Computed values

Compound & Space group & System & Functional & Remark & Result & experimental value \\
\hline
Sn2TiS6 & P-31m & - & rev-vdW-DF2 & doubtful: the cell and its end members may not have kept one structure & energy of mixing ΔE_mix (reference states: SnS2 and TiS2, both in space group P-3m1) 82.91 meV/atom & - \\
alpha-sodium vanadium trioxide & C2/c & substitutional lithium impurity at the sodium site (site 2 of 2), 1/8 substitution & HSE06 & - & computed widest DOS gap near the Fermi level EF 4.799 eV; computed E_LUMO − E_HOMO 4.799 eV & undoped NaVO3 (C2/c): band gap = 3.1 eV (powder, 295 K, diffuse reflectance) \\
In2Mg6N & Fm-3m & (111)-oriented surface, 5.1 Å slab & HSEsol & doubtful: it includes the strain energy of another functional's geometry & γ_surf 0.65 J/m² & - \\
AlIn3P4 & I-42m & neutral aluminum self-interstitial, vs. pure elements, 32 atoms/cell & HSE06 & doubtful: it includes the strain energy of another functional's geometry & ΔEf 3.95 eV & - \\
Sr8Rh5 & Pm-3m & neutral Rh vacancy (site 3 of 3), 26-atom cell, Sr-rich & r2SCAN & - & ΔEf 0.10 eV & - \\
Zr3HfC4 & R-3m & substitutional phosphorus impurity at the carbon site (next to 6 Zr), 1/16 substitution & PBEsol & - & density of states N(E) averaged over approximately EF ± 0.4 eV 0.170 states/eV per atom & - \\
InAgSr & P31m & substitutional lithium impurity at the silver site (next to 3 In and 6 Sr), 1/9 substitution & r2SCAN & - & energy of substitution 0.37 eV & - \\
La5NS4 & C2/m & - & PBEsol & - & density of states N(E) averaged over approximately EF ± 0.4 eV 0.450 states/eV per atom & - \\